## orthorhombic SiTeS in I2<sub>1</sub>2<sub>1</sub>2<sub>1</sub>
HSE results
calculated E<sub>gap</sub>: 1.81 eV

## monoclinic Cu<sub>4</sub>CdZnO<sub>8</sub> in P2/c
HSE results
calculated E<sub>gap</sub>: 1.81 eV

## orthorhombic Mg<sub>2</sub>SnN in Pbcm
r²SCAN results
magnetic moment: 0.00 μB/atom

## rhombohedral TiTe<sub>2</sub> in R3m
r2SCAN+rVV10 results
magnetic moment: 0.00 μB/atom

## trigonal ZnAlAsSe in P-3m1
r2SCAN+rVV10 results
formation energy: -0.55 eV per atom

## rhombohedral Mg<sub>31</sub>CoO<sub>32</sub> in R-3m
r2SCAN+U results
formation energy: -2.99 eV per atom

## cubic In<sub>2</sub>Si<sub>2</sub>O<sub>7</sub> in Fd-3m
r²SCAN results
formation energy: -2.40 eV per atom

## orthorhombic AgBiHg<sub>2</sub>Ti<sub>4</sub>O<sub>12</sub> in Immm
r2SCAN+rVV10 results
magnetic moment: 0.00 μB/atom

## cubic MgTi<sub>3</sub>N<sub>4</sub> in Pm-3m
r²SCAN results
RMS Fermi velocity v<sub>F</sub>,rms: 6.90 10⁵ m/s
a-axis plasma frequency: 5.61 eV
Drude plasma frequency for E ∥ b: 5.61 eV
plasma frequency ω<sub>p</sub> along c: 5.61 eV

## hexagonal Mg<sub>6</sub>B<sub>2</sub>N in P-6m2
GGA-PBEsol results
calculated E<sub>gap</sub>: 0.00 eV

## cubic TlLaSe<sub>2</sub> in Fd-3m, temperature: 600, bands: hse06, carriers: holes, doping: 19
AMSET without the carriers' screening of phonons (r2SCAN's bands fitted to HSE06's, with spin-orbit coupling) results
p-type Seebeck coefficient S (10¹⁹ cm⁻³, 600 K, AMSET): 383 uV/K
maximum p-type power factor at 600 K from AMSET: 7.8 μW/(cm K²)
AMSET best-axis power factor S²σ at optimal hole doping at 600 K: 7.8 μW/(cm K²)
ratio of the maximum p-type power factor along the best axis to the worst-axis power factor at the same carrier concentration (AMSET, 600 K): 1.0
peak p-type ZT at 600 K with an assumed lattice thermal conductivity: 0.35

## CuO in P42/mmc, temperature: 300, mass of: O, mass: 4.0
Boltzmann equation in r2SCAN+U, with O's mass set to 4 results
remark: without scattering by spins
κ<sub>ph</sub> along b (300 K, Peierls–Boltzmann equation, r²SCAN+U, mass substitution on one element): 99.89 W/mK
κ<sub>ph</sub> ∥ c (300 K, phonon BTE, r2SCAN+U, mass of one atomic species changed): 49.05 W/mK

## monoclinic YScTe<sub>2</sub>Se<sub>2</sub> in P2<sub>1</sub>/c, temperature: 300
r²SCAN results
lattice thermal conductivity along the most conductive direction at 300 K (BTE, r2SCAN): 1.33 W/mK
mean κ<sub>lat</sub> at 300 K with no phonon–isotope scattering (r2SCAN phonon BTE): 1.04 W/mK
four-phonon contribution to the total scattering rate of heat-carrying phonons at 300 K (BTE, r2SCAN): 6.8 %
mean free path above which phonons carry half of the heat at 300 K (Boltzmann transport, r²SCAN): 15.6 nm
κ<sub>ph</sub>,a (300 K, r2SCAN BTE): 1.28 W/mK
κ<sub>lat</sub>,b (300 K, BTE, r2SCAN): 0.71 W/mK

## K3Co4As4 in I-43m
r²SCAN results
cell volume per atom: 19.3 Å³/atom

## rhombohedral Cs<sub>8</sub>AuTl<sub>6</sub>In<sub>5</sub> in R-3c
r2SCAN+rVV10 results
cell volume per atom: 44.6 Å³/atom

## trigonal Mg<sub>12</sub>Se<sub>2</sub>S<sub>21</sub> in P3, temperature: 300
Boltzmann equation in PET-MAD, on a structure that the potential relaxed and DFT didn't results
off-diagonal fraction κ<sub>OD</sub>/κ<sub>L</sub> at 300 K (phonon Boltzmann transport, MLFF): 40.59 %
4-phonon scattering normalised by total scattering for heat-transporting modes at 300 K (phonon Boltzmann equation, MLFF): 13.0 %
phonon mean free path at which the normalized cumulative κ<sub>L</sub> reaches 0.5 (BTE with an MLFF, T = 300 K): 5.1 nm
phonon thermal conductivity along a at 300 K from the BTE with MLIP force constants: 1.61 W/mK
b-axis lattice thermal conductivity at 300 K (machine-learned interatomic potential, phonon BTE): 1.61 W/mK
c-axis phonon thermal conductivity κ<sub>ph</sub> at T = 300 K (Boltzmann transport equation, MLFF): 1.39 W/mK

## orthorhombic MnCo<sub>3</sub> in Cmcm
r²SCAN results
cell volume per atom: 11.5 Å³/atom

## rhombohedral SnSb<sub>4</sub> in R-3m
r2SCAN+rVV10 results
magnetic moment: 0.00 μB/atom

## hexagonal NaNbO<sub>2</sub> in P6<sub>3</sub>/mmc
r2SCAN+rVV10 results
cell volume per atom: 10.8 Å³/atom
lab value: volume 11.01 Å³/atom (diffraction)

## tetragonal Sr<sub>3</sub>Ca<sub>2</sub>ZrIr in P4/nmm, wavelength: 633, thickness: 10
r²SCAN results
color coordinate b*: 16
CIELAB chroma: 16
solar absorption efficiency of a flat surface: 45 %
visible light transmittance of a film 10 nm thick: 54 %
hyperbolic bandwidth: 0.00 eV
absolute reflectance anisotropy between polarizations at 633 nm: 3 points

## tetragonal HgCdSbP<sub>3</sub> in P4<sub>1</sub>
r²SCAN results
cell volume per atom: 26.1 Å³/atom

## orthorhombic Zr<sub>2</sub>BeGeTe in Pmmn
r2SCAN+rVV10 results
formation energy: -0.88 eV per atom

## monoclinic Si<sub>3</sub>O<sub>6</sub>At in C2/m
r²SCAN results
cell volume per atom: 19.7 Å³/atom

## tetragonal Ir<sub>5</sub>Sn<sub>6</sub>Bi(312) in I4mm
r²SCAN results
surface energy γ: 1.12 J m-2